{"formula": "HfI6V", "sg": "P-31m, no. 162", "xc": "r²SCAN+D3(BJ)", "remark": "not the ground state", "density [g/cm³]": 5.426, "mean distance to the nearest neighbour [Å]": 2.833, "lattice constant a [Å]": 7.211, "lattice constant c [Å]": 6.734, "mean distance from the Hf site to its 6 nearest neighbours [Å]": 2.842}
{"formula": "AlSiYZn2", "sg": "Imm2, no. 44", "xc": "HSEsol", "density of states within about 0.2 eV of the Fermi level [states/eV per atom]": 0.249}
{"formula": "Ca4PTe2Cl", "sg": "I4/mmm", "xc": "GLLB-SC", "hole mass (harmonic mean over directions) [m_e]": 0.982}
{"formula": "A15 trichromium silicide", "case": "-3% biaxial strain in the (111) plane", "xc": "PET-OMAD-S (machine-learned potential)", "lowest optical phonon at the zone centre (negative if imaginary) [cm⁻¹]": 223.6}
{"formula": "BaPdBiO6", "sg": "P312", "xc": "PBEsol", "density of states within about 0.2 eV of the Fermi level [states/eV per atom]": 0.963, "shear modulus (Hill average) [GPa]": 29.06, "Young's modulus (Hill average) [GPa]": 78.16, "elastic constant C11 [GPa]": 154.3, "elastic constant C12 [GPa]": 95.18, "elastic constant C13 [GPa]": 53.74}
{"formula": "NiPtTe4", "sg": "P2/m, no. 10", "xc": "LDA (VWN)", "calculated band gap [eV]": 0.00}
{"formula": "Pt2Mo-type Ni2V", "sg": "Immm, no. 71", "xc": "optB88-vdW", "density of states within about 0.2 eV of the Fermi level [states/eV per atom]": 0.868, "mean Fermi velocity [10⁵ m/s]": 3.509}
{"formula": "Mo2N", "sg": "R-3m", "case": "at 8 GPa", "xc": "AM05", "density of states within about 0.2 eV of the Fermi level [states/eV per atom]": 0.547, "mean Fermi velocity [10⁵ m/s]": 4.277}
{"formula": "cubic indium nitride", "case": "-3% biaxial strain in the (110) plane", "experiment": "InN (F-43m): highest zone-centre phonon = 457 cm⁻¹ (film, Raman scattering)", "xc": "vdW-DF3-opt1", "remark": "without LO-TO splitting", "top optical phonon [cm⁻¹]": 476}
{"formula": "BaCu2O4", "sg": "I4_1/a, no. 88", "xc": "HSE06", "calculated band gap [eV]": 2.23}
{"formula": "Cu2GaNi2Zr", "sg": "Imm2, no. 44", "case": "-1% biaxial strain in the (001) plane", "xc": "PET-OMat-S (machine-learned potential)", "lowest optical phonon at the zone centre (negative if imaginary) [cm⁻¹]": 50.98}
{"formula": "PdSeTe", "sg": "P3m1, no. 156", "xc": "PBEsol", "resistivity from phonons at 300 K (in the basal plane) [μΩ cm]": 18.32, "resistivity from phonons at 300 K (along c) [μΩ cm]": 23.84, "electron-phonon coupling constant λ": 0.484, "electrons' mean free path at 300 K [nm]": 7.215}
{"formula": "La3OZn", "sg": "Pm-3m, no. 221", "case": "on the lattice of MgLa3O", "xc": "r2SCAN", "mean distance to the nearest neighbour [Å]": 2.774, "mean distance from the Zn site to its 12 nearest neighbours [Å]": 3.623}
{"formula": "S6Se2Sn3Zr", "sg": "R-3m, no. 166", "case": "on the lattice of TiSn3S6Se2", "xc": "GW (G0W0@r²SCAN)", "calculated band gap [eV]": 1.30}
{"formula": "CaGaMgSr", "sg": "F-43m, no. 216", "xc": "PBEsol", "remark": "without LO-TO splitting", "top optical phonon [cm⁻¹]": 192}
{"formula": "Ag2SSnTe2", "sg": "Cmc2_1, no. 36", "xc": "r2SCAN", "density [g/cm³]": 5.700, "mean distance to the nearest neighbour [Å]": 2.601, "lattice constant a [Å]": 13.45, "lattice constant b [Å]": 7.564, "lattice constant c [Å]": 7.124, "mean distance from the Sn site to its 4 nearest neighbours [Å]": 2.632}